Calculated properties

[PBE] PtSi (P213): density of states within about 0.2 eV of the Fermi energy = 0.262 states/eV per atom
[PBE] GaAl3Sc2N6 (P4mm): V/N = 9.9 Å^3/atom
[AM05] Ru2LaKO6 (P4/mmm), +3.6% shear, axes [110] and [001]: density of states within about 0.2 eV of the Fermi energy = 0.703 states/eV per atom
[SCAN] PtIrTi2Si4 (Pm), under biaxial strain of +3% in the (100) plane, other dimensions fixed: density of states within about 0.2 eV of the Fermi energy = 0.489 states/eV per atom, strain energy Es = 29.58 meV/atom, average in-plane stress (σxx + σyy)/2 (tensile > 0) = 10.90 GPa
[rev-vdW-DF2] tellurium(II) bromide (P42/mnm), under 1 GPa: V/N = 37.5 Å^3/atom
[PBEsol] VAgS2 (C2/m): D_calc = 5.647 g/cm^3, mean nearest-neighbor separation = 2.342 angstrom, cell length a = 5.423 angstrom, b-axis length = 3.133 angstrom, cell parameter along the c axis = 7.924 angstrom, conventional-cell β = 103.2 deg
[PBE] ScLaSrO4 (I4mm): calculated lowest direct band-gap energy E_dir = 3.364 eV
[SevenNet-l3i5 (machine-learned potential)] PbZnTe2 (R-3m): softest optical mode frequency at q = 0 (negative if unstable) = -59.60 1/cm
[SCAN] Sn3Ge3Si6N16 (P1): calculated lowest direct band-gap energy E_dir = 3.067 eV
[LDA] SnSb2Se2Te2, sheet (remark: doubtful: the gap is so narrow that the bands may be crossed or inverted): calculated lowest direct band-gap energy E_dir = 0.455 eV
[r²SCAN] Sc3GaO6 (R3), +1% (0001) biaxial strain: strain perpendicular to the (0001) plane = -0.889 %
[r²SCAN] wurtzite GaAs (P63mc) (remark: without LO-TO splitting): highest-frequency Γ mode without LO–TO splitting = 265 1/cm [expt.: GaAs (P63mc): highest zone-centre phonon 267 cm⁻¹ (nanostructure, Raman scattering at room temperature)]
[PBEsol] MoAl (Cmmm), same cell size and shape as TiMo (remark: doubtful): density of states within about 0.2 eV of the Fermi energy = 0.666 states/eV per atom
[PBE] TaTi4C5 (I4/mmm), +1.6% biaxial strain in the (100) plane, other dimensions held: density of states within about 0.2 eV of the Fermi energy = 0.227 states/eV per atom, strain energy Es = 10.26 meV/atom, average in-plane stress (σxx + σyy)/2 (tensile > 0) = 9.658 GPa
[PBE] CoPtSi2 (Pmc21): density of states within about 0.2 eV of the Fermi energy = 0.240 states/eV per atom, Voigt–Reuss–Hill shear modulus = 95.46 GPa, Young's modulus (Voigt–Reuss–Hill average) = 244.7 GPa
[LDA] SnSSe, sheet, on the lattice of WSSe (remark: without LO-TO splitting): highest-frequency Γ mode without LO–TO splitting = 263 1/cm
[PET-OMAD-S (machine-learned potential)] Cu4Ag2PtNi (P4/mmm), +2.4% (001) biaxial strain: V/N = 13.2 Å^3/atom
[PBEsol] zinc blende germanium carbide, +3% (001) biaxial strain (remark: without LO-TO splitting): highest-frequency Γ mode without LO–TO splitting = 632 1/cm
[HSE06@PBE] Ta2LiKO6 (R3): calculated Eg = 4.67 eV
[PBEsol] Ni8CoFe3 (Pmmm), -3.6% (001) biaxial strain: cell length a = 3.349 angstrom, b-axis length = 3.387 angstrom, cell parameter along the c axis = 10.84 angstrom, D_calc = 9.405 g/cm^3, mean nearest-neighbor separation = 2.381 angstrom, min. Co–1NN distance = 2.381 angstrom
[PBE] PtS2, sheet, on the lattice of PtSe2: mean nearest-neighbor separation = 2.444 angstrom, height difference Δz between the highest and lowest atoms = 2.278 angstrom, average distance from the S site to its 3 nearest neighbors = 2.444 angstrom
[PBEsol] NiNb2Ti5Si8 (Pm): ΔHf = -0.69 eV atom⁻¹
[vdW-DF] Cu3BrI2 (Cc): electron band mass = 0.19 m_0
[LDA+U] Ce2ZnZrO6 (Fm-3m): magnetic moment per atom = 0.20 μ_B/atom
[PBEsol] AlWTiC (P-6m2), under 8 GPa: density of states within about 0.2 eV of the Fermi energy = 0.529 states/eV per atom
[PBE] InAu (Imma): density of states within about 0.2 eV of the Fermi energy = 0.272 states/eV per atom, average vF = 10.47 10⁵ m/s
[PET-OMat-S (machine-learned potential)] Ag2Cu3NiSn2 (Pm): ΔHf = 0.02 eV atom⁻¹
[r²SCAN+rVV10] CoPt3GeSi3 (Pm), +2% biaxial strain in the (010) plane, other dimensions held: density of states within about 0.2 eV of the Fermi energy = 0.285 states/eV per atom, strain energy Es = 14.90 meV/atom, average in-plane stress (σxx + σyy)/2 (tensile > 0) = 7.957 GPa
[PBE+D3(BJ)] SnVS4 (C2/m): magnetic moment per atom = 0.12 μ_B/atom
[PBE] TiSSe, sheet (remark: doubtful): density of states within about 0.2 eV of the Fermi energy = 0.174 states/eV per atom
[PBE] TaScSr2O6 (C2/m) (remark: doubtful): harmonic average of the effective mass of holes over crystal directions = 2.012 m_0
[HSE03] plumbous oxide, 2D sheet, uniaxial strain of +2.4% in the sheet plane, transverse to the shortest primitive vector, no Poisson relaxation: VBM depth below vacuum = 5.31 eV